Task: estimate the sX-LDA result for a Zn(Al) center in Mg2Al2Se5 [P-3m1] (1 in 8).
Answer: theoretical widest gap near the Fermi level 2.034 eV and theoretical gap between filled and empty levels 0.000 eV

Q: What does DFT-HSE06 give for a neutral v(S) center in spinel Sc2MnS4 (28-atom cell) (remark: not the ground state; doubtful: the moment doesn't fit the electron count, so bands are partly filled on this k-mesh)?
A: The theoretical widest gap near the Fermi level is 1.952 eV, the theoretical gap between filled and empty levels is 0.000 eV, the net spin moment of the cell is 18.5 μB and the largest spin moment on one atom is 4.467 μB.

Task: estimate the HSE06@PBE result for a neutral Ag-on-Tl antisite in AgTlGeF6 [F-43m] (36-atom cell).
Answer: theoretical widest gap near the Fermi level 4.862 eV and theoretical gap between filled and empty levels 4.862 eV

Q: What does OFR2 give for Ba2MnAs2O8 [P-1]?
A: The theoretical widest gap near the Fermi level is 1.290 eV and the theoretical gap between filled and empty levels is 1.290 eV.

Task: estimate the DFT-r2SCAN result for a Ta(V) center in Sr2V2O7 [C2/m] (1 in 6).
Answer: theoretical widest gap near the Fermi level 3.769 eV and theoretical gap between filled and empty levels 3.769 eV
Experiment gives undoped Sr2V2O7 (P-1) a band gap of 2.97 eV (powder, UV-visible absorption edge).

Q: What does N12-SX give for a P(O) center (site 7 of 9) in α-La2W2O9 (1 in 18)?
A: The theoretical widest gap near the Fermi level is 2.163 eV, the theoretical gap between filled and empty levels is 2.163 eV, the net spin moment of the cell is 1 μB and the largest spin moment on one atom is 0.354 μB.

Task: estimate the HSEsol result for a neutral v(Se) center (site 2 of 3) in TlAsSe3 [P21] (40-atom cell).
Answer: theoretical widest gap near the Fermi level 1.413 eV and theoretical gap between filled and empty levels 1.413 eV

Q: What does DD-r2SCANH give for a Sn(Si) center (11-fold site) in Fe3Al2Si3 [P-1] (8.33% Sn)?
A: The theoretical widest gap near the Fermi level is 0.575 eV and the theoretical gap between filled and empty levels is 0.575 eV.
Experiment gives undoped Fe3Al2Si3 (P-1) a band gap of 0.18 eV (polycrystal, Arrhenius plot of resistivity).

Task: estimate the MVS result for an Ir(Ta) center (3-fold site) in hexagonal perovskite Ba5Ta4O15 (1 in 4).
Answer: theoretical widest gap near the Fermi level 1.552 eV and theoretical gap between filled and empty levels 0.000 eV
As measured, undoped Ba5Ta4O15 (hexagonal layered perovskite, P-3m1) has an optical gap of 3.97 eV (powder, 298 K, UV-vis diffuse reflectance).

Task: estimate the DFT-HSE06 result for a neutral Va(V) center in Mg2VO3 [Immm] (48-atom cell) (remark: doubtful: the result may owe much to the strain of another method's geometry).
Answer: theoretical widest gap near the Fermi level 1.149 eV and theoretical gap between filled and empty levels 0.239 eV

Q: What does DD-r2SCANH give for LiSrBi [Pnma]?
A: The theoretical widest gap near the Fermi level is 1.356 eV and the theoretical gap between filled and empty levels is 1.356 eV.

Q: What does GW (G0W0 from r2SCAN) give for an In(Ge) center in Ba2GeP2 [P21/c] (1 in 8) (remark: doubtful)?
A: The theoretical widest gap near the Fermi level is 0.594 eV and the theoretical gap between filled and empty levels is 0.594 eV.